{"compound": "ScKO₂", "space_group": "P6₃/mmc, no. 194", "method": "r2SCAN", "calculated smallest direct gap [eV]": 4.778}
{"compound": "Sc₂Ca₃O₆", "space_group": "I4/mmm, no. 139", "system": "at 6 GPa", "method": "r²SCAN+SOC", "calculated smallest direct gap [eV]": 3.503}
{"compound": "BiInK₂Cl₆", "space_group": "R3, no. 146", "system": "+1.12% [112̄0]/[0001] shear strain", "method": "HSE06", "calculated smallest direct gap [eV]": 3.093}
{"compound": "ZrS₂Br₂", "space_group": "C2/m, no. 12", "system": "biaxially strained by +1% in the (001) plane", "method": "r²SCAN+D3(BJ)", "calculated smallest direct gap [eV]": 1.701}
{"compound": "Cs₂Sb₂STe₃", "space_group": "P1, no. 1", "method": "DSH", "calculated smallest direct gap [eV]": 2.650}
{"compound": "PCl3", "space_group": "P63", "method": "r²SCAN+D3(BJ)", "calculated smallest direct gap [eV]": 4.405}
{"compound": "InCuSiSe₄", "space_group": "I4̄, no. 82", "method": "MS0", "calculated smallest direct gap [eV]": 1.362}
{"compound": "Pb5S4Te", "space_group": "R-3m", "system": "+2% biaxial strain in the (11-20) plane", "method": "HSE06", "calculated smallest direct gap [eV]": 0.959, "energy relative to the unstrained cell [meV/atom]": 6.649, "mean in-plane stress, positive in tension [GPa]": 1.842}
{"compound": "Be₂LiNaSb₂", "space_group": "P3̄m1, no. 164", "system": "+2.4% uniaxial strain parallel to [112̄0]", "method": "PBEsol", "calculated smallest direct gap [eV]": 1.216}
{"compound": "BaAlSnH", "space_group": "P3m1", "method": "HSE06", "calculated smallest direct gap [eV]": 1.657, "hole mass (harmonic mean over directions) [m_e]": 0.217}
{"compound": "BSi₂As", "space_group": "I4̄2d, no. 122", "method": "LDA", "remark": "doubtful: the gap is so narrow that the bands may be crossed or inverted", "calculated smallest direct gap [eV]": 0.029}
{"compound": "Zn6S2Se3Te", "space_group": "P3m1", "method": "r2SCAN", "calculated smallest direct gap [eV]": 0.839}
{"compound": "AuRb₅I₄", "space_group": "I4/mmm, no. 139", "system": "biaxially strained by +1.5% in the (001) plane", "method": "HSE06", "calculated smallest direct gap [eV]": 3.534}
{"compound": "Cd₃MgTe₄", "space_group": "Pmm2, no. 25", "method": "DD-r²SCANH", "calculated smallest direct gap [eV]": 2.302}
{"compound": "Zn₃CdS₄", "space_group": "Amm2, no. 38", "method": "HSE06", "calculated smallest direct gap [eV]": 2.846, "observed": "Cd0.25Zn0.75S (alloy, P63mc): band gap = 3.2 eV (film, optical absorption)"}
{"compound": "Ge₂Te₅", "space_group": "C2/m, no. 12", "system": "cell parameters taken from Sn₂Te₅", "method": "GW (G₀W₀@r²SCAN)", "calculated smallest direct gap [eV]": 1.067}
{"compound": "ZnCdMgS₃", "space_group": "R3m, no. 160", "method": "evGW0@PBEsol", "calculated smallest direct gap [eV]": 2.988}
{"compound": "Cd₈S₃SeTe₄", "space_group": "P3m1, no. 156", "method": "GLLB-SC", "calculated smallest direct gap [eV]": 0.660}
{"compound": "SnMgCs₂Te₄", "space_group": "I4̄2m, no. 121", "method": "DD-r²SCANH", "calculated smallest direct gap [eV]": 2.715}
{"compound": "Mg₂SSe", "space_group": "P4̄m2, no. 115", "method": "TM", "calculated smallest direct gap [eV]": 0.994}
{"compound": "AlGa₂In₃As₆", "space_group": "P3m1, no. 156", "method": "HSE06", "calculated smallest direct gap [eV]": 0.740}
{"compound": "CuAu-type copper indium sulfide", "system": "biaxially strained by +1.5% in the (110) plane", "method": "HSE06", "calculated smallest direct gap [eV]": 1.137, "energy relative to the unstrained cell [meV/atom]": 2.078, "mean in-plane stress, positive in tension [GPa]": 1.019, "observed": "unstrained CuInS2 (I-42d): band gap = 1.57 eV"}
{"compound": "elpasolite InNaCs₂Br₆", "method": "DD-r²SCANH", "calculated smallest direct gap [eV]": 4.639}
{"compound": "GaInBP₃", "space_group": "P3m1, no. 156", "system": "-3% uniaxial strain parallel to [0001]", "method": "HSE06", "calculated smallest direct gap [eV]": 0.822}